{"compound": "alpha-SrTa2O6", "observed": "band gap = 4.4 eV (powder, diffuse-reflection absorption spectroscopy)", "method": "G0W0 with spin-orbit coupling", "theoretical energy band gap [eV]": 5.26}
{"compound": "chalcopyrite CuAlS2", "system": "carriers: electrons", "method": "PBEsol, with HSE06's band energies", "acoustic-mode share of the resistance to electron transport, to the nearest 5 percent [%]": 5, "n-type density-of-states effective mass from HSE06 bands [m_e]": 0.26}
{"compound": "orthorhombic HgCd2SeS2", "space_group": "Cmc21", "method": "AMSET without the carriers' screening of phonons (r2SCAN's bands fitted to HSE06's, with spin-orbit coupling)", "relative contribution of polar optical phonons to hole scattering in the pure crystal at 600 K [%]": 94, "best-to-worst-axis S²σ ratio at 600 K from AMSET, at the hole concentration that maximises the best-axis S²σ": 1.5, "p-type PF_max (AMSET, best axis, 600 K) [μW/(cm K²)]": 10.1, "AMSET electrical conductivity at 600 K for a hole concentration of 10¹⁹ cm⁻³ [S/cm]": 8, "hole drift mobility μ computed using AMSET at a carrier density of 10¹⁹ cm⁻³ and 600 K [cm²/Vs]": 5}
{"compound": "hexagonal KNbS2", "space_group": "P63/mmc", "method": "hybrid DFT (HSE06)", "theoretical smallest direct band-gap energy Eg,dir [eV]": 1.54}